DFT results

When orthorhombic Ti$_3$V$_3$Mo$_2$WCo$_3$ (Imm2, No. 44) is calculated with r2SCAN+rVV10, the mean atomic volume is 13.4 Å³ per atom.
We ran DFT (r2SCAN) on HfMnAu4 (C2/m) and found that its mean atomic volume is 17.7 Å³ per atom.
When orthorhombic NbNi$_2$Ga (Immm, No. 71) is calculated with BEEF-vdW, the mean atomic volume is 13.5 Å³ per atom.
We ran rMS-RPBEl on tetragonal Ta$_2$WV (P4/mmm, No. 123) and found that its mean atomic volume is 16.2 Å³ per atom.
When trigonal V$_3$MoS$_5$Se$_3$ (P3m1, No. 156) is calculated with r2SCAN+D3(BJ), the mean atomic volume is 18.6 Å³ per atom.
When tetragonal GdInAl$_3$ (I4mm, No. 107) is calculated with HSE03 (remark: not the ground state), the mean atomic volume is 21.7 Å³ per atom.
We ran DFT (r2SCAN) on tetragonal TiAl$_3$ (titanium trialuminide) (P4/mmm, No. 123) and found that its mean atomic volume is 16.1 Å³ per atom.
When Zn2TiO4 (P4322) is measured, the volume is 10.81 Å³/atom (diffraction). When orthorhombic Zn$_2$TiO$_4$ (zinc orthotitanate) (Imma, No. 74) is calculated with SevenNet-l3i5+D3(BJ) (machine-learned potential), the mean atomic volume is 11.0 Å³ per atom.
When tetragonal YBiV$_2$O$_8$ (I-4m2, No. 119) is calculated with DFT (PBEsol), the mean atomic volume is 13.7 Å³ per atom.
We ran r2SCAN+D3(BJ) on orthorhombic YAt$_3$ (Cmcm, No. 63) and found that its mean atomic volume is 40.0 Å³ per atom.
We ran PET-OMAD-S (machine-learned potential) on Ta3Mo (Cmmm) and found that its mean atomic volume is 17.0 Å³ per atom.
When tetragonal GaAl$_2$BN$_4$ (I-42m, No. 121) (-3% biaxial strain in the (001) plane) is calculated with DFT (PBEsol), the mean atomic volume is 9.0 Å³ per atom.
Experimentally, BaO2 (I4/mmm) has a volume of 16.52 Å³/atom (diffraction). We ran PBE0-1/3 on orthorhombic BaO$_2$ (barium peroxide) (Cmcm, No. 63) (remark: doubtful: the cell may not be fully relaxed) and found that its mean atomic volume is 20.3 Å³ per atom.
We ran DFT (r2SCAN) on tetragonal WPtNi$_2$ (I-4m2, No. 119) and found that its mean atomic volume is 12.9 Å³ per atom.
In experiments on unstrained BaNiO3 (P63/mmc), the volume is 13.20 Å³/atom (diffraction). When 2H-BaNiO3 (P63/mmc) (+0.75% biaxial strain in the (10-10) plane) is calculated with vdW-DF-C09, the mean atomic volume is 13.0 Å³ per atom.
When orthorhombic TaPt$_5$ (Cmmm, No. 65) (at 2 GPa) is calculated with PET-MAD-S 1.6 (machine-learned potential), the mean atomic volume is 15.4 Å³ per atom.